Computed values

| Compound | Symmetry | System | measured | Method | Remark | Result |
|---|---|---|---|---|---|---|
| SbVTe4 | #187 | - | - | PBE+D3(BJ) | - | formation energy per atom -0.07 eV atom⁻¹ |
| KAgBr3 | #161 | - | - | LAK | - | density of states within about 0.2 eV of the Fermi energy 0.319 states/eV per atom |
| GeBi4Te7 | #164 | - | band gap 0.21 eV (powder, temperature dependence of resistivity in the intrinsic region) | HSE06 hybrid DFT | - | calculated smallest direct gap 0.698 eV |
| Cd3ZnTe4 | P-43m | - | - | DFT (PBE) | - | density 5.487 g/cm³; mean nearest-neighbour distance 2.763 angstrom; length of lattice vector a 6.513 angstrom; mean Te-site bond distance (CN = 4) 2.822 angstrom |
| LiZnPSe4 | #82 | - | - | DFT (PBEsol) | - | volume per atom 24.2 Å3/atom |
| CsCl-type CoFe | - | -1.2% biaxial strain parallel to (001) | - | DFT (PBEsol) | without LO-TO splitting | top zone-centre optical mode 254 cm^-1 |
| HgZn3Te4 | #156 | -1.5% biaxial strain parallel to (11-20) | - | Stillinger-Weber (force field) | - | volume per atom 29.1 Å3/atom |
| RbAu | Pm-3m | on the lattice of CsAu | - | CHGNet 0.3.0 (machine-learned potential) | without LO-TO splitting | top zone-centre optical mode 26 cm^-1 |